HSE06@PBE predicts that trigonal ordered Mg0.5Cd0.5Se in No. 156 has a calculated bandgap of 2.14 eV.
In the lab, unstrained LuAu (CsCl type, Pm-3m) shows a band gap of 0 eV (a metal, no gap). GGA-PBEsol predicts that B2 LuAu in Pm-3m (+3% biaxial strain in the (001) plane, other dimensions held) has a calculated bandgap of 0.00 eV.
In experiments on ZnSe (F-43m), the band gap is 2.7 eV (bulk). GLLB-SC predicts that zinc-blende ZnSe in No. 216 has a calculated bandgap of 2.39 eV.
Experimentally, NaCl (Fm-3m) has a band gap of 8.6 eV (NaCl structure). HSE06@PBE gives rock-salt NaCl in No. 225 a calculated bandgap of 6.50 eV.
TPSS predicts that trigonal TiSiC2 in No. 156 has a calculated bandgap of 0.99 eV.
When Li2O (Fm-3m) at ambient pressure is measured, the band gap is 8.0 eV. SCAN gives cubic Li2O in No. 225 (P = 4 GPa) a calculated bandgap of 5.77 eV.
HSE06@PBE gives tetragonal B3N2As in No. 119 a calculated bandgap of 1.57 eV.
GGA-PBE predicts that tetragonal TaMo2 in No. 139 has a calculated bandgap of 0.00 eV.
GGA-PBE gives tetragonal AgTi3 in No. 139 (at the lattice parameters of AgAl3) a calculated bandgap of 0.00 eV.
HSE06@PBE predicts that trigonal YAlN2 in No. 156 (P = 1.5 GPa) has a calculated bandgap of 2.92 eV.
B3PW91 gives Sn2GeSi in P-4m2 a calculated bandgap of 1.00 eV.
rev-vdW-DF2 predicts that otavite (CdCO3) in R-3c (+1.5% uniaxial strain along [0001], other dimensions held) has a calculated bandgap of 2.77 eV.
As measured, unstrained FeSe2 (orthorhombic, Pnnm) has a band gap of 1.0 eV. GGA-PBEsol gives marcasite-type FeSe2 (ε_[001] = +2%, uniaxial) a calculated bandgap of 0.41 eV.
In experiments on In0.5Al0.5N (alloy, wurtzite, P63mc), the optical gap is 2.56 eV (film, sputtered on sapphire, degenerate n-type 10^20-10^21 cm-3, Burstein-Moss shifted). LDA (VWN) gives rhombohedral ordered In0.5Al0.5N in No. 166 a calculated bandgap of 1.83 eV.
GGA-PBEsol gives cubic Ta6SnSb in No. 200 a calculated bandgap of 0.00 eV.
Experiment gives unstrained GaN (wurtzite, P63mc) a band gap of 3.5 eV (300 K). r2SCAN+D3(BJ) gives α-GaN (ε_[0001] = -3%, uniaxial) a calculated bandgap of 2.38 eV.